First-principles data

In the lab, bulk ScTlS2 (P63/mmc) shows a band gap of 1.51 eV (optical). According to HSE06, a (11-20)-oriented ScTlS$_2$ surface in P6$_3$/mmc (d$_{slab}$ = 9.3 Å) has a calculated energy gap of 2.14 eV.